Calculated properties

zirconium germanide Zr2Ge (P4/nmm, #129); r²SCAN+D3(BJ)-ATM+SOC; atomic volume: 19.9 Å³ per atom
ScBa2AsS3O3 (Fmm2, #42); GGA-PBEsol; atomic volume: 18.6 Å³ per atom
intermetallic WNbMo4 (P-3m1, #164); r²SCAN+SOC; atomic volume: 16.0 Å³ per atom
CdZnS2 (P-4m2), at 0.5 GPa; PET-OMat-S (machine-learned potential); atomic volume: 22.8 Å³ per atom
PbB2GeO6 (R-3, #148); vdW-DF2; atomic volume: 12.1 Å³ per atom
magnesium indium selenide (I422, #97); PET-OMat-S (machine-learned potential); atomic volume: 27.0 Å³ per atom
geikielite (magnesium metatitanate), ε_[1-100] = -3.6%, uniaxial; CHGNet 0.3.0 (machine-learned potential); atomic volume: 10.4 Å³ per atom [expt.: unstrained MgTiO3 (R-3): volume = 10.26 Å³/atom (diffraction)]
AlIn5P4As2 (P3m1, #156); GFN1-xTB (tight binding); atomic volume: 26.7 Å³ per atom
Ga5InBSb7 (R3m, #160); DFT-LDA; atomic volume: 27.1 Å³ per atom
Ca3PtO4 (I4/mmm); DFT-LDA; atomic volume: 12.8 Å³ per atom
Pb2Sb2STe4 (R3m); DFT-LDA; atomic volume: 30.7 Å³ per atom
intermetallic TaMo4 (I4/mmm, #139); GGA-PBEsol; atomic volume: 15.7 Å³ per atom
Zn2CdSe2S (Cc, #9); HSE; atomic volume: 23.8 Å³ per atom
Ca2AlNbO6 (Fm-3m); r²SCAN+D3(BJ)-ATM; atomic volume: 11.2 Å³ per atom
Zn2Cd2SSe2Te (Amm2); r²SCAN; atomic volume: 26.3 Å³ per atom
PbCs2ClBr5 (I4mm, #107); r²SCAN; atomic volume: 36.9 Å³ per atom
Sc2Ba2AsP (Imma, #74); r²SCAN; atomic volume: 33.1 Å³ per atom
intermetallic Ca4Zn (I4/m, #87); r²SCAN; atomic volume: 35.3 Å³ per atom
zirconium selenide ZrSe (Cmcm, #63); r²SCAN; atomic volume: 20.0 Å³ per atom
In7Sn3 (C2/m); BEEF-vdW; atomic volume: 28.9 Å³ per atom
intermetallic Nb3W (Pm-3n, #223); revTPSS; atomic volume: 17.6 Å³ per atom
LaRuZnB2 (I-4m2); vdW-DF; atomic volume: 15.8 Å³ per atom
intermetallic TiRhCu (C2/c, #15), biaxially strained by +1.5% in the (010) plane; r²SCAN; atomic volume: 14.1 Å³ per atom
titanium niobium oxide TiNbO4 (I-4m2, #119); SevenNet-0 (machine-learned potential); atomic volume: 12.7 Å³ per atom